Simulation summary

TM predicts that zirconium monosulfide (space group P4/nmm) (ε_biax = +1.6% in the (110) plane) has a cell volume per atom of 18.2 Å³/atom. As measured, unstrained ZrS (P4/nmm) has a volume of 19.88 Å³/atom (diffraction).

N12 predicts that CdNa2SiSe4 (space group I-42m) has a mh* (harmonic average over directions) of 0.964 m_e, an isotropic shear modulus μ (Hill approximation) of 12.87 GPa, an isotropic Young's modulus in the Voigt–Reuss–Hill (VRH) scheme of 33.52 GPa, a C11 of 36.68 GPa and a C12 of 24.92 GPa.

LDA gives Ag3Pt2Y (space group Imm2) (remark: doubtful: it includes the strain energy of another functional's geometry) a formation energy per atom of -0.44 eV/atom.

HSE06 gives ordered Mg0.5Zn0.5S0.75Se0.25 (space group P3m1) (uniaxial [11-20] strain of +1%) a computed Eg of 2.91 eV.

PBEsol gives TiHf (space group Pmma) a formation energy per atom of 0.02 eV/atom.

PET-OMat-S (machine-learned potential) gives Fe2BaPAs (space group I4mm) a lowest zone-center optical phonon frequency (negative if imaginary) of 89.38 cm-1.

HSE06 gives K3F2Br (space group Immm) a cell volume per atom of 25.9 Å³/atom.

PET-OMat-S (machine-learned potential) predicts that Ag3ZrY2 (space group P-3m1) has a lowest zone-center optical phonon frequency (negative if imaginary) of 51.74 cm-1.